Calculated properties

Hf-Au-Al compound HfAu2Al in Fm-3m by GGA-PBEsol -> Poisson's ratio (Hill average) 0.424, longitudinal speed of sound in a polycrystal 3.685 km/s, transverse speed of sound in a polycrystal 1.336 km/s, elastic Debye temperature 174.2 K
griceite (lithium fluoride) by LDA -> Poisson's ratio (Hill average) 0.211, longitudinal speed of sound in a polycrystal 7.680 km/s, transverse speed of sound in a polycrystal 4.650 km/s, elastic Debye temperature 782.1 K [experiment: Poisson's ratio = 0.214, longitudinal speed of sound = 7.323 km/s (isotropic speed), transverse speed of sound = 4.301 km/s (rock salt, 295 K, adiabatic, Hill average from single-crystal constants, ultrasonic pulse), Debye temperature = 730 K]
L12 scandium trialuminide in Pm-3m by GGA-PBE -> Poisson's ratio (Hill average) 0.182, longitudinal speed of sound in a polycrystal 7.732 km/s, transverse speed of sound in a polycrystal 4.822 km/s, elastic Debye temperature 611.5 K [experiment: Poisson's ratio = 0.201]
InB3N4 in P-43m by GGA-PBEsol -> Poisson's ratio (Hill average) 0.269, Vickers hardness (empirical estimate) 22.88 GPa, longitudinal speed of sound in a polycrystal 9.526 km/s, transverse speed of sound in a polycrystal 5.359 km/s, elastic Debye temperature 887.7 K
L12 CuAu3, fixed LiAu3 cell by LDA -> Poisson's ratio (Hill average) 0.406, longitudinal speed of sound in a polycrystal 3.654 km/s, transverse speed of sound in a polycrystal 1.457 km/s, elastic Debye temperature 196.5 K
FeSi-type PtAl, at a pressure of 5 GPa by GGA-PBEsol -> Poisson's ratio (Hill average) 0.328, longitudinal speed of sound in a polycrystal 5.133 km/s, transverse speed of sound in a polycrystal 2.598 km/s, elastic Debye temperature 358.9 K
half-Heusler LiInGe in F-43m by GGA-PBEsol -> Poisson's ratio (Hill average) 0.199, longitudinal speed of sound in a polycrystal 4.326 km/s, transverse speed of sound in a polycrystal 2.652 km/s, elastic Debye temperature 317.3 K
ordered Ga0.25Al0.75As in P-43m by GGA-PBEsol -> Poisson's ratio (Hill average) 0.264, Vickers hardness (empirical estimate) 6.047 GPa, longitudinal speed of sound in a polycrystal 5.526 km/s, transverse speed of sound in a polycrystal 3.131 km/s, elastic Debye temperature 365.1 K